DFT results

[rev-vdW-DF2] Ge₂SbGaTe₅ (P3m1, trigonal): volume per atom = 28.4 Å³/atom
[PET-MAD-S 1.6 (machine-learned potential)] Cu₂Ag₅In₃ (Pm, monoclinic), at 3 GPa: volume per atom = 17.7 Å³/atom
[r2SCAN+D3(BJ)] anti-Ruddlesden–Popper Ca₄Bi₂O: volume per atom = 26.0 Å³/atom
[DFT (r2SCAN)] TaWCo₄ (P-6m2, hexagonal): volume per atom = 12.0 Å³/atom
[MACE-MPA-0 (machine-learned potential)] HfMoO₅ (Pm, monoclinic): volume per atom = 14.6 Å³/atom
[DFT (r2SCAN)] NbW₂Mo (P4mm, tetragonal): volume per atom = 16.3 Å³/atom
[DFT-PBEsol] NaSb (P4/mmm, tetragonal), +2% biaxial strain in the (001) plane: volume per atom = 26.0 Å³/atom [experimental value: unstrained NaSb (P21/c): volume = 29.80 Å³/atom (diffraction)]
[DFT-PBE] ordered Ta₀.₅Nb₀.₅C (P-6m2, hexagonal), at 3 GPa: volume per atom = 11.1 Å³/atom
[DFT-PBEsol] rock-salt yttrium(III) nitride: volume per atom = 14.2 Å³/atom [experimental value: volume = 14.50 Å³/atom (diffraction)]
[DFT-PBEsol] face-centered cubic aluminium: volume per atom = 16.2 Å³/atom [experimental value: volume = 16.41 Å³/atom (diffraction)]
[DFT-PBE] Ta₃WC₂N₂ (Cm, monoclinic), +1.2% biaxial strain in the (100) plane: volume per atom = 11.2 Å³/atom
[Stillinger-Weber (force field)] ordered CdS₀.₂₅Se₀.₅Te₀.₂₅ (Pm, monoclinic), +0.75% biaxial strain in the (010) plane: volume per atom = 28.7 Å³/atom
[MACE-MPA-0+D3(BJ) (machine-learned potential)] beta-SnS (Cmcm), -0.5% biaxial strain in the (100) plane: volume per atom = 23.6 Å³/atom [experimental value: unstrained SnS (Pnma): volume = 24.54 Å³/atom (diffraction)]
[GFN1-xTB (tight binding)] ordered Ge₀.₉Si₀.₁ (R3m, rhombohedral): volume per atom = 24.1 Å³/atom
[vdW-DF-cx] Mg₂CdZn₃O₆ (Cm, monoclinic), -1.5% uniaxial strain along [001]: volume per atom = 12.8 Å³/atom
[DFT-PBE] Co2NiSi6 (P-3m1), -2.4% biaxial strain in the (0001) plane: volume per atom = 12.6 Å³/atom
[PBE+D3(BJ)] 3R-tungsten(IV) sulfide, -2% biaxial strain in the (10-10) plane: volume per atom = 16.8 Å³/atom [experimental value: unstrained WS2 (R3m): volume = 17.74 Å³/atom (diffraction)]
[DFT (r2SCAN)] Ga₂AlBSb₄ (Cm, monoclinic): volume per atom = 26.1 Å³/atom
[DFT-PBEsol] In5Sn (R32), -2% biaxial strain in the (0001) plane: volume per atom = 26.0 Å³/atom
[SevenNet-0 (machine-learned potential)] Hf₃Co₄Ni₂Si₆ (F222, orthorhombic), +0.5% biaxial strain in the (001) plane: volume per atom = 13.5 Å³/atom
[PET-OMAD-S (machine-learned potential)] YSc₃InN₅ (Cm, monoclinic), -1.5% biaxial strain in the (010) plane: volume per atom = 11.8 Å³/atom
[MACE-MPA-0 (machine-learned potential)] ordered Ga₀.₅Al₀.₅P (R3m, rhombohedral), R3m order with 25% unlike pairs: volume per atom = 20.8 Å³/atom
[RPBE] Cd₂ZnTe₃ (I-4m2, tetragonal): volume per atom = 35.1 Å³/atom
[DFT-PBEsol] beta-molybdenum digermanide (I4/mmm, tetragonal), -0.5% biaxial strain in the (001) plane: volume per atom = 14.7 Å³/atom [experimental value: unstrained MoGe2 (Pnma): volume = 15.65 Å³/atom (diffraction)]
[SevenNet-0 (machine-learned potential)] Sr₂HfPbO₆ (P4/mmm, tetragonal): volume per atom = 14.9 Å³/atom
[rev-vdW-DF2] HfPtS₂Se₂ (P2/m, monoclinic): volume per atom = 22.0 Å³/atom
[PET-MAD-S 1.6+D3(BJ) (machine-learned potential)] zinc metavanadate (C2, monoclinic), at 20 GPa: volume per atom = 9.5 Å³/atom [experimental value: ZnV2O6 (C2) at ambient pressure: volume = 11.07 Å³/atom (diffraction)]
[DFT (LDA)] titanium(IV) oxide (C2/c, monoclinic): volume per atom = 23.5 Å³/atom [experimental value: TiO2 (P42/mnm): volume = 10.39 Å³/atom (diffraction)]
[DFT-PBE] FeB-type YNi: volume per atom = 19.9 Å³/atom [experimental value: volume = 20.34 Å³/atom (diffraction)]
[SevenNet-0 (machine-learned potential)] indium monoantimonide (Cmcm, orthorhombic) (remark: doubtful): volume per atom = 30.0 Å³/atom [experimental value: InSb (F-43m): volume = 33.85 Å³/atom (diffraction)]
[DFT-PBE] Cd₂HgS₂Se (Imm2, orthorhombic): volume per atom = 27.5 Å³/atom
[DFT-PBE] SnO2 (P3121): volume per atom = 18.4 Å³/atom [experimental value: SnO2 (P42/mnm): volume = 11.92 Å³/atom (diffraction)]